DFT results

ordered TiNBr₀.₅I₀.₅ (Pmm2) by rev-vdW-DF2 → calculated density 4.672 g/cm3, nearest-neighbor distance averaged over all atoms 2.245 Å, cell parameter a 3.434 Å, b lattice parameter 3.952 Å, lattice parameter c 8.659 Å, average Ti-site bond length (4 nearest neighbors) 2.012 Å
Cu-Al compound Cu₄Al (P2₁3), ε_biax = -1% in the (110) plane by DFT (r2SCAN) → calculated density 7.733 g/cm3, nearest-neighbor distance averaged over all atoms 2.434 Å, smallest first-neighbour distance of aluminum 2.343 Å, longest Al–neighbour distance in the first coordination sphere 2.677 Å, strain perpendicular to the (110) plane 0.926 %
MoVSi (molybdenum vanadium silicide) (Pnma) by DFT (r2SCAN) → calculated density 7.063 g/cm3, nearest-neighbor distance averaged over all atoms 2.433 Å, cell parameter a 6.458 Å, b lattice parameter 3.263 Å, lattice parameter c 7.808 Å, average V-site bond length (4 nearest neighbors) 2.441 Å
Ca₃Sc₂ZrO₉ (calcium scandium zirconium oxide) (P3̄m1) by DFT (r2SCAN) → calculated density 3.579 g/cm3, nearest-neighbor distance averaged over all atoms 2.151 Å, cell parameter a 5.753 Å, lattice parameter c 7.209 Å, average Ca-site bond length (12 nearest neighbors) 2.885 Å
Hf2SnGeO8 (Pmmn) by DFT (r2SCAN) → calculated density 8.073 g/cm3, nearest-neighbor distance averaged over all atoms 1.971 Å, cell parameter a 6.645 Å, b lattice parameter 6.674 Å, lattice parameter c 6.273 Å
La-Pt-Au-Cd compound LaPtAuCd₂ (P4/nmm) by DFT (PBEsol) → calculated density 11.37 g/cm3, nearest-neighbor distance averaged over all atoms 2.818 Å, cell parameter a 4.100 Å, lattice parameter c 13.13 Å, average distance from the Cd site to its first coordination shell 2.804 Å
Cu2CdTiSe4 (Pmm2) by DFT (r2SCAN) → calculated density 5.338 g/cm3, nearest-neighbor distance averaged over all atoms 2.417 Å
HfCr₂AlC₂ (hafnium chromium aluminum carbide) (P6₃/mmc) by DFT (r2SCAN) → calculated density 7.491 g/cm3, nearest-neighbor distance averaged over all atoms 2.182 Å, cell parameter a 3.070 Å, lattice parameter c 18.12 Å, average Hf-site bond length (6 nearest neighbors) 2.294 Å
VW₂Se₆ (vanadium tungsten selenide) (P3̄1m) by r²SCAN+rVV10 → calculated density 8.007 g/cm3, nearest-neighbor distance averaged over all atoms 2.496 Å, cell parameter a 5.765 Å, lattice parameter c 6.430 Å, average W-site bond length (6 nearest neighbors) 2.535 Å
ordered MnGaAl₀.₅In₀.₅ (Pmm2), ordered Pmm2 structure with 0% unlike-atom pairs by DFT (PBEsol) → calculated density 6.527 g/cm3, nearest-neighbor distance averaged over all atoms 2.501 Å
MgLi₂SiS₄ (I4̄2m) by DFT (PBEsol) → calculated density 2.048 g/cm3, nearest-neighbor distance averaged over all atoms 2.242 Å, cell parameter a 5.373 Å, lattice parameter c 10.92 Å, average Li-site bond length (4 nearest neighbors) 2.388 Å
PbLaZnNbO₆ (R3) by DFT (PBEsol) → calculated density 7.747 g/cm3, nearest-neighbor distance averaged over all atoms 2.078 Å, cell parameter a 5.681 Å, lattice parameter c 13.81 Å, average Pb-site bond length (12 nearest neighbors) 2.868 Å
Ti₂SnPtS₈ (titanium tin platinum sulfide) (P2/m) by r²SCAN+D3(BJ) → calculated density 4.564 g/cm3, nearest-neighbor distance averaged over all atoms 2.434 Å, cell parameter a 6.060 Å, b lattice parameter 3.508 Å, lattice parameter c 11.40 Å, β (conventional cell) 91.19 °
WHf₃S₄Se₄ (Cm), ordered Cm structure with 33% unlike-atom pairs by DFT (r2SCAN) → calculated density 6.977 g/cm3, nearest-neighbor distance averaged over all atoms 2.517 Å, cell parameter a 12.78 Å, b lattice parameter 7.180 Å, lattice parameter c 12.73 Å, β (conventional cell) 108.5 °
Ti-Pt-Al compound TiPt₂Al₅ (I4/mmm) by DFT (r2SCAN) → calculated density 7.862 g/cm3, nearest-neighbor distance averaged over all atoms 2.599 Å, cell parameter a 4.035 Å, lattice parameter c 14.87 Å, average Pt-site bond length (12 nearest neighbors) 2.740 Å
Mg-Zr-Cu compound Mg₂ZrCu (P4/mmm) by DFT (r2SCAN) → calculated density 4.524 g/cm3, nearest-neighbor distance averaged over all atoms 2.792 Å, cell parameter a 3.030 Å, lattice parameter c 8.132 Å, shortest interatomic distance involving Cu 2.713 Å
FeRh (Pmma) by DFT (PBEsol) (remark: not the ground state; doubtful) → calculated density 10.80 g/cm3
ordered Sc₀.₂₅In₀.₂₅Al₀.₅N (P4/mmm) by DFT (r2SCAN) → calculated density 5.373 g/cm3, nearest-neighbor distance averaged over all atoms 2.178 Å, cell parameter a 4.375 Å, lattice parameter c 4.356 Å, average Al-site bond length (6 nearest neighbors) 2.184 Å
Fe2Sn (P63/mmc) by DFT (PBEsol) → calculated density 9.094 g/cm3, nearest-neighbor distance averaged over all atoms 2.530 Å, cell parameter a 4.336 Å, lattice parameter c 5.167 Å, average distance from the Fe site to its first coordination shell 2.742 Å [expt.: a = 4.224, c = 5.222 Å (diffraction)]
Mg₂TiO₄ (magnesium titanium oxide) (I4/mmm) by hybrid DFT (HSE06) → calculated density 3.468 g/cm3, nearest-neighbor distance averaged over all atoms 1.893 Å, cell parameter a 3.790 Å, lattice parameter c 10.70 Å, average distance from the Mg site to its first coordination shell 1.891 Å [expt.: Mg2TiO4 (Fd-3m): density 3.52 g/cm³ (293 K)]
Co2NiCu4 (P1) by DFT (r2SCAN) → calculated density 9.110 g/cm3, nearest-neighbor distance averaged over all atoms 2.464 Å, cell parameter a 4.296 Å, b lattice parameter 4.378 Å, lattice parameter c 4.388 Å, average Ni-site bond length (12 nearest neighbors) 2.509 Å
Mg₂Co₂Si (magnesium cobalt silicide) (P4/mbm) by DFT (PBEsol) → calculated density 4.642 g/cm3, nearest-neighbor distance averaged over all atoms 2.377 Å, cell parameter a 5.749 Å, lattice parameter c 4.212 Å, average Si-site bond length (4 nearest neighbors) 2.222 Å
Ru-Ni-Co compound RuNiCo₄ (C2/m) by DFT (PBEsol) → calculated density 9.335 g/cm3, nearest-neighbor distance averaged over all atoms 2.417 Å, cell parameter a 7.939 Å, b lattice parameter 4.535 Å, lattice parameter c 4.731 Å, β (conventional cell) 124.3 °
W-Pt compound W₂Pt₃ (I4/mmm) by DFT (r2SCAN) → calculated density 20.60 g/cm3, nearest-neighbor distance averaged over all atoms 2.734 Å, cell parameter a 2.746 Å, lattice parameter c 20.37 Å, average W-site bond length (12 nearest neighbors) 2.772 Å
C₁₂H₁₁Cl₃CoN₆ (P1̄), pressure: 1 GPa by r²SCAN+D3(BJ) → calculated density 1.859 g/cm3, nearest-neighbor distance averaged over all atoms 1.247 Å, ΔV/V0 -6.078 %
In2Ga2Bi2AsSb (C2) by DFT (r2SCAN) → calculated density 6.432 g/cm3, nearest-neighbor distance averaged over all atoms 2.634 Å, cell parameter a 8.933 Å, b lattice parameter 12.69 Å, lattice parameter c 6.324 Å, β (conventional cell) 134.9 °
Mn-Cd-Zn compound MnCdZn₂ (I4/mmm) by DFT (PBEsol) → calculated density 8.120 g/cm3, nearest-neighbor distance averaged over all atoms 2.733 Å, cell parameter a 4.120 Å, lattice parameter c 7.183 Å, average Zn-site bond length (12 nearest neighbors) 2.793 Å
CoV (Pm-3m), +0.5% uniaxial strain along [110] by DFT (PBEsol) → calculated density 7.816 g/cm3, nearest-neighbor distance averaged over all atoms 2.471 Å, smallest first-neighbour distance of vanadium 2.471 Å, longest V–neighbour distance in the first coordination sphere 2.479 Å, average transverse strain -0.182 %
La-Y-Zn-Al compound LaY₂Zn₆Al₆ (Fmmm) by DFT (PBEsol) → calculated density 5.261 g/cm3, nearest-neighbor distance averaged over all atoms 2.599 Å, cell parameter a 5.805 Å, b lattice parameter 10.85 Å, lattice parameter c 17.46 Å, average La-site bond length (16 nearest neighbors) 3.285 Å
Cd₆HgTe₇ (cadmium mercury telluride) (R3m) by DFT (r2SCAN) → calculated density 5.930 g/cm3, nearest-neighbor distance averaged over all atoms 2.842 Å, cell parameter a 4.644 Å, lattice parameter c 79.53 Å, average Hg-site bond length (4 nearest neighbors) 2.847 Å
kesterite Ag₂ZnSiS₄ by DFT (PBEsol) → calculated density 4.504 g/cm3, nearest-neighbor distance averaged over all atoms 2.256 Å, cell parameter a 5.600 Å, lattice parameter c 10.29 Å, average Ag-site bond length (4 nearest neighbors) 2.506 Å [expt.: Ag2ZnSiS4 (monoclinic, Pc): density 4.366 g/cm³ (calculated from X-ray cell)]
SrMnWO₆ (strontium manganese tungsten oxide) (P312) by DFT (r2SCAN) → calculated density 5.827 g/cm3, nearest-neighbor distance averaged over all atoms 1.973 Å, cell parameter a 5.087 Å, lattice parameter c 5.371 Å, average Sr-site bond length (6 nearest neighbors) 2.532 Å